DFT results

Sr$_{3}$Ga$_{2}$O$_{6}$ (I4/mmm, tetragonal) by r2SCAN → electronic permittivity 3.80, lowest optical vibration at Γ 86 cm⁻¹, highest vibration at Γ, with the longitudinal shift 692 cm⁻¹
Hg$_{2}$PbGeP$_{4}$ (I$\bar{4}$, tetragonal) by r2SCAN → calculated band gap 0.00 eV
Li$_{2}$SrAg$_{2}$ (I4/mmm, tetragonal) by r2SCAN → bulk modulus 29 GPa
PdIn$_{6}$Sn$_{2}$ (Amm2, orthorhombic) by r²SCAN+rVV10 → bulk modulus 58 GPa
K$_{2}$VTe$_{3}$O$_{12}$ (R$\bar{3}$m, rhombohedral) by r2SCAN → density 4.63 g/cm³, energy above competing phases 0 meV/atom, cohesive energy 4.19 eV/atom
Zr$_{6}$Co$_{2}$N (C2/m, monoclinic), (310)-oriented surface by r2SCAN → work function 3.75 eV
LaHf$_{2}$F$_{11}$ (Ibam, orthorhombic) by r²SCAN+rVV10 → formation energy -4.21 eV/atom
BaGd2O4 (Pnma) by r2SCAN → share of the positive part of the expansion at 300 K that modes with a negative Grüneisen parameter cancel, by r2SCAN 0.00 %, mean linear thermal expansion at 300 K in the full quasi-harmonic approximation by r2SCAN 10.6 10⁻⁶/K
iron(II) oxide (FeO) (Immm, orthorhombic) by r²SCAN+U → volume 10.2 Å³/atom [measured: FeO (R-3m): volume 10.04 Å³/atom (12 K, diffraction)]
Ta$_{2}$V$_{3}$Ge (P6$_{3}$/mmc, hexagonal) by r2SCAN → bulk modulus 199 GPa
magnesium thiogallate (MgGa$_{2}$S$_{4}$) (R$\bar{3}$m, rhombohedral), temperature: 300, carriers: electrons, doping: 19 by r2SCAN → mobility of electrons at 300 K by AMSET along the second-best axis 210 cm²/(V s), share of polar phonons in the pure crystal's scattering of electrons at 300 K 95 %, rate at which polar phonons scatter electrons in the pure crystal at 300 K 39.4 per ps, mobility with 10¹⁹ electrons per cm³ at 300 K by AMSET 157 cm²/(V s), conductivity with 10¹⁹ electrons per cm³ at 300 K by AMSET 251 S/cm, peak power factor with electrons at 300 K by AMSET along the best axis 5.7 μW/(cm K²)
manganese dioxide (MnO$_{2}$) (P$\bar{3}$1m, trigonal) by r²SCAN+U → magnetic moment 0.00 μB/atom